Calculated properties

Y5GaSe4 (I4/m), neutral Y vacancy, Y-rich / DFT-r2SCAN / E_form 2.0 eV
ordered In0.5Al0.5P (P-4m2, tetragonal) / DFT-r2SCAN / formation energy from the elements -0.5 eV per atom
Er5Sc2Pd2Te2 (001) (Imm2, orthorhombic) / DFT-r2SCAN / surface formation energy 1.0 J m⁻²
MnAlSi (I4/mmm) / DFT-r2SCAN / energy cost of the most favourable interchange of two atoms of different species 0.49 eV
pyrite-type CdSe2 (100) / DFT-r2SCAN / ionization potential (IP) 5.2 eV
La4GeAsTe2 (10-1) (P2/m, monoclinic) / DFT-r2SCAN (remark: on the La2GeTe side of (10−1), with the saddle 0.33 eV below the gas) / dissociative adsorption barrier of gas-phase H2O (r2SCAN) 0.00 eV
MnI2 (P-3m1), (01-12) surface / r2SCAN+rVV10 / surface formation energy 0.2 J m⁻²
chalcopyrite AgAlSe2 (I-42d, tetragonal) / DFT-r2SCAN / atomic volume 25 Å^3/atom [measured: volume = 23.83 Å³/atom (diffraction)]